Benchmark for α-MgCl2 (R-3m)

Formation energy: measured: -641.3 kJ/mol, or -2.216 eV/atom (formation enthalpy, hexagonal, 298 K); -641.32 kJ/mol, or -2.2156 eV/atom (formation enthalpy, 298.15 K); -641.7 kJ/mol, or -2.217 eV/atom (formation enthalpy, 298 K, reviewed thermochemical data); -640 kJ/mol, or -2.21 eV/atom (formation enthalpy, 298 K, thermochemical tables) | calculated: r2SCAN -2.164 eV/atom; optB86b-vdW -2.099 eV/atom; LDA -2.209 eV/atom; r²SCAN+D3(BJ) -2.221 eV/atom; optPBE-vdW -2.129 eV/atom; rVV10 -2.084 eV/atom; PBEsol+D3 -2.013 eV/atom; rev-vdW-DF2 -2.072 eV/atom; PET-OMat-S+D3(BJ) (machine-learned potential) -2.154 eV/atom; RPA@r²SCAN -2.194 eV/atom; PBE+D3 -1.981 eV/atom; PBE+D3(BJ) -2.014 eV/atom; PBEsol+D3(BJ) -2.028 eV/atom; r²SCAN+rVV10 -2.229 eV/atom
Volume: measured: 21.88 Å³/atom (diffraction) | calculated: PET-OMat-S+D3(BJ) (machine-learned potential) 22.05 Å³/atom; optPBE-vdW 22.89 Å³/atom; rev-vdW-DF2 22.15 Å³/atom; rVV10 22.3 Å³/atom; PET-OMAD-S+D3(BJ) (machine-learned potential) 20.98 Å³/atom; r²SCAN+D3(BJ)-ATM 22.27 Å³/atom; LDA 20.88 Å³/atom; MACE-MPA-0+D3(BJ) (machine-learned potential) 21.89 Å³/atom; r²SCAN+D4 22.26 Å³/atom; PBE+D3(BJ) 22.12 Å³/atom; BLYP+D3(BJ) 21.65 Å³/atom; r2SCAN 23.31 Å³/atom; optB88-vdW 22.47 Å³/atom; vdW-DF-cx 22.81 Å³/atom
Band gap: measured: 9.2 eV; 7.5 eV (estimated from Cl K X-ray emission and absorption spectra) | calculated: revPBE+D3 5.61 eV; HSE06 6.97 eV; rev-vdW-DF2 5.41 eV; HLE16 7.36 eV; HSE06@PBE 6.96 eV; vdW-DF-cx 5.60 eV; GW (G0W0@r²SCAN) 8.55 eV; GW (G0W0@PBEsol) 8.07 eV; PBE 5.59 eV; r²SCAN+rVV10 6.35 eV; LDA 5.20 eV; GW (G0W0@PBE) 8.14 eV; HSE03 6.75 eV; PBE+D3 5.49 eV
Lattice constant a: measured: 3.636 Å (chloromagnesite); 3.632 Å (chloromagnesite, 298 K, X-ray diffraction) | calculated: PBE+D3(BJ) 3.617 Å; rVV10 3.658 Å; HSE06+D3 3.63 Å; rev-vdW-DF2 3.631 Å; r²SCAN+D3(BJ) 3.608 Å
Density: measured: 2.3 g/cm³ (298 K); 2.316 g/cm³ (293 K); 2.33 g/cm³ (298 K); 2.325 g/cm³ (298 K) | calculated: HSE06+D3 2.304 g/cm³; rev-vdW-DF2 2.379 g/cm³; rVV10 2.351 g/cm³; vdW-DF-cx 2.31 g/cm³; PBE+D3(BJ) 2.382 g/cm³; r2SCAN 2.26 g/cm³; r²SCAN+D3(BJ) 2.415 g/cm³; r²SCAN+rVV10 2.38 g/cm³; optB86b-vdW 2.36 g/cm³
Lattice constant c: measured: 17.795 Å (chloromagnesite, 298 K, X-ray diffraction) | calculated: r²SCAN+D3(BJ) 17.42 Å; rVV10 17.41 Å; rev-vdW-DF2 17.45 Å; PBE+D3(BJ) 17.57 Å; HSE06+D3 18.03 Å